Computed values

Crystal & Space group & System & Method & Remark & Result & experiment \\
\hline
ordered CrS₁.₅Se₀.₅ & P3m1, #156 & under 2 GPa & TASK & - & computed E_gap 0.2 eV & - \\
Ca₂ScC₃ & Immm, #71 & - & PBEsol & - & cell volume per atom 16 A^3/atom & - \\
Pd₃CuGa₂ & P4/mmm, #123 & - & PBEsol & - & formation energy from the elements -0.5 eV/atom & - \\
SbGa3Se4TeS & Cm & - & vdW-DF-C09 & - & me* 0.47 m0 & - \\
LiCd₂InTe₄ & I4̄2m, #121 & - & PBEsol & - & formation energy from the elements -0.5 eV/atom & - \\
SrMgPd2Ga & I-4m2 & - & r2SCAN & - & volumetric mass density 6.279 g cm⁻³; average nearest-neighbour interatomic distance 2.747 Å & - \\
AgHfSb & P4/nmm, #129 & - & PET-OMat-S (machine-learned potential) & doubtful: it relaxed to a cell whose proportions differ from the given one's by over 8% & B0 69 GPa & - \\
Hf₄ZnP & I422, #97 & - & WC & - & formation energy from the elements -0.6 eV/atom & - \\
SnSi₂Ge₃ & Cm, #8 & - & GFN1-xTB (tight binding) & - & lowest ω_opt(Γ) (< 0 if imaginary) 51.27 cm^-1 & - \\
ramsdellite TiO₂ & - & - & HSE06 & - & lowest ω_opt(Γ) (< 0 if imaginary) 47.93 cm^-1 & - \\
ScAuZnAl & F4̄3m, #216 & - & PET-OMAD-S (machine-learned potential) & - & longitudinal sound speed in the polycrystalline material 4.109 km s⁻¹; transverse elastic wave velocity in the polycrystal 1.837 km s⁻¹; ΘD (elastic) 242.1 K & - \\
Ni5SbTe2 & I4/mmm & at 4 GPa & r2SCAN+rVV10 & - & DOS near EF (about ±0.2 eV) 0.663 states/eV per atom & - \\
Y₆WO₁₂ & R3̄, #148 & (112̄0) in-plane biaxial strain of +3%, no out-of-plane cell relaxation & PBEsol & - & lowest ω_opt(Γ) (< 0 if imaginary) 94.18 cm^-1; ε∞ (isotropic average) 4.556; direction-averaged n(0) 2.134 & - \\
chalcopyrite BeGeN₂ & - & +0.8% biaxial strain parallel to (100) & PBEsol & - & computed lowest direct bandgap 3.133 eV & unstrained BeGeN2 (Pmc21): band gap 4.9 eV (powder, diffuse reflectance) \\
LaYCu2Al6 & Amm2 & - & r2SCAN+SOC & - & formation energy from the elements -0.5 eV/atom & - \\
Fr₂NaH₃ & I4/mmm, #139 & - & r2SCAN & - & formation energy from the elements -0.1 eV/atom & - \\
rhombohedral LaAlO₃ & - & -1.5% biaxial strain parallel to (0001) & r2SCAN & - & lattice strain Δd/d0 of the (0001) planes 0.684 % & - \\
Zr₄PtCu & Cmmm, #65 & - & r2SCAN+rVV10 & - & formation energy from the elements -0.5 eV/atom & - \\
Sr2CuAgP2 & P-6m2 & - & r2SCAN-L & doubtful: the gap is so narrow that the bands may be inverted & me* 0.76 m0 & - \\
CaFAt & P4/nmm & - & HSE06+D3 & - & computed E_gap 3.9 eV & - \\
Sb₂Se₂BrCl & Cm, #8 & - & r2SCAN+D3(BJ)-ATM & - & computed E_gap 1.1 eV & - \\
RbKLi2Se2 & P4mm & on the lattice of RbKLi2S2 & DD-r2SCANH & - & computed lowest direct bandgap 4.901 eV & - \\
Sc₃AlSi₂ & Immm, #71 & - & PBEsol & - & cell volume per atom 18 A^3/atom & - \\
FeAl₂Si & P6₃/mmc, #194 & - & HSE06 & - & cell volume per atom 13 A^3/atom & - \\
Sc₂S₃ & R3̄c, #167 & - & r2SCAN & - & B0 88 GPa & - \\
Ba4RhAsBrCl & P2/m & - & r2SCAN & doubtful & ε∞ (isotropic average) 6.417; direction-averaged n(0) 2.533 & - \\
MgCd₂Zn₂S₅ & Imm2, #44 & (001) in-plane biaxial strain of +1%, no out-of-plane cell relaxation & r2SCAN & - & lowest ω_opt(Γ) (< 0 if imaginary) 45.46 cm^-1 & - \\
Y₂CuIn & Fm3̄m, #225 & - & MS0 & - & cell volume per atom 24 A^3/atom & - \\
LiBaP & P6₃/mmc, #194 & - & r2SCAN & - & cell volume per atom 26 A^3/atom & - \\
CuSn₂ & I4/mcm, #140 & using the AgSn₂ cell parameters & HSE06 & - & DOS near EF (about ±0.2 eV) 0.393 states/eV per atom & - \\
Li₂GaRhO₄ & P2/m, #10 & using the Li₂InRhO₄ cell parameters & r2SCAN & without LO-TO splitting & ω_max(Γ) 521 cm^-1 & - \\
Au₂Pd & I4/mmm, #139 & - & AM05 & - & formation energy from the elements -0.1 eV/atom & - \\